According to B3PW91, PoTeSe4 (space group P2/m) has a calculated energy gap of 1.0 eV.

According to DFT-r2SCAN, Cd3SeTe2 (space group P3m1) has a lowest zone-centre optic mode frequency (negative when imaginary) of 26.37 1/cm, a directionally averaged lattice thermal conductivity κL at room temperature of 4.529 W m-1 K-1, a lattice thermal conductivity perpendicular to the c axis at room temperature of 4.458 W m-1 K-1, a lattice thermal conductivity in the c direction at room temperature of 4.671 W m-1 K-1 and a lattice thermal conductivity (κxx + κyy + κzz)/3 at room temperature with one isotope per element of 4.593 W m-1 K-1.

According to PET-OMAD-S (machine-learned potential), Mg3Sr3As4P2 (space group P-62m) (remark: doubtful: the cells may differ in a second way, such as a distortion that only some of them made, so their differences needn't come from the stated change) has a formation energy per atom of -0.8 eV per atom.

At the r2SCAN+D3(BJ) level, Y2H2SeS3 (space group Pm) (+0.75% strain applied along the [010] axis) (remark: doubtful: the cell may not be fully relaxed; without LO-TO splitting) shows a highest-frequency Γ mode without LO–TO splitting of 2643 1/cm.

At the DFT-HSE06 level, Mg2SiGeAs4 (space group I-4) shows a density of 3.873 g/cm3, an average nearest-neighbor distance of 2.433 Å, a lattice parameter along the a axis of 5.943 Å, a unit-cell edge length c of 10.90 Å, an avg. distance from Si to its 4 NNs of 2.358 Å and an avg. distance from Ge to its 4 NNs of 2.438 Å.

According to DFT-r2SCAN, Pb2Sn2S3Se (space group R3m) (remark: without LO-TO splitting) has a highest-frequency Γ mode without LO–TO splitting of 234 1/cm.

According to DFT-PBEsol, Ti3Ru3GeSi2 (space group P-62m) has a volume per atom of 14 Å³ per atom.

According to DFT-PBEsol, Cd2Hg2SeTe3 (space group P3m1) has a volume per atom of 33 Å³ per atom.

According to vdW-DF3-opt2, Sn3MgO4 (space group Amm2) has a volume per atom of 18 Å³ per atom.

According to DFT-r2SCAN, YGaP2 (space group P-4m2) has a formation energy per atom of -0.7 eV per atom.

At the DFT-HSE06 level, AlBN2 (space group R3m) (+0.8% uniaxial strain along [0001]) shows a calculated minimum vertical band gap of 5.389 eV.

At the SevenNet-l3i5+D3(BJ) (machine-learned potential) level, LaY3O4Br2I2 (space group I4mm) shows a bulk modulus B0 of 27 GPa.

At the DFT-PBEsol level, Y2Sc2Se3S (space group Pm) shows an average DOS within approximately ±0.2 eV of the Fermi level of 0.256 states/eV per atom.

When SiC (3C (zinc blende), F-43m) is measured, the highest zone-centre phonon is 797.5 cm⁻¹ (292 K, FTIR reflectance). At the PET-OMat-S (machine-learned potential) level, 4H-SiC (space group P63mc) (remark: without LO-TO splitting) shows a highest-frequency Γ mode without LO–TO splitting of 902 1/cm.

At the DFT-r2SCAN level, BaSrMn2Sn2Sb2 (space group Amm2) shows a volume per atom of 29 Å³ per atom.

At the DFT-PBEsol level, Ca3AlAsO3 (space group P63/mmc) shows a lowest zone-centre optic mode frequency (negative when imaginary) of -199.2 1/cm.

According to HSE06+BSE, Ba3Hf2SnO9 (space group P-3m1) has a lowest direct exciton binding energy of 0.676 eV, a lowest dipole-allowed exciton energy of 5.541 eV and a real part of the complex refractive index at 589 nm with excitonic effects of 2.170.

According to DFT-PBEsol, Mg4NiTl (space group I422) has a bulk modulus B0 of 56 GPa.

At the DFT-r2SCAN level, NiPtTe10 (space group C2/m) shows an average DOS within approximately ±0.4 eV of the Fermi level of 0.381 states/eV per atom, a highest zone-center phonon frequency of the computed cell of 211.7 1/cm and an alloy formation enthalpy from the P2/m parent compounds PtTe5 and NiTe5 of 1.832 meV atom⁻¹.

According to MS-PBEl, Ti3PtN (space group Pmmm) has an average DOS within approximately ±0.2 eV of the Fermi level of 0.773 states/eV per atom.

At the DFT-HSE06 level, Mg2Sc2Cu3Zn (space group P-4m2) shows a volume per atom of 17 Å³ per atom.

At the PET-OMat-S (machine-learned potential) level, SrZnP (space group C2/m) shows a formation energy per atom of -0.7 eV per atom.

According to DFT-r2SCAN, SbNbO4 (space group I41/a) has a formation energy per atom of -2.1 eV per atom.

At the DFT-HSE06 level, B2PSb (space group R3m) shows a volume per atom of 15 Å³ per atom.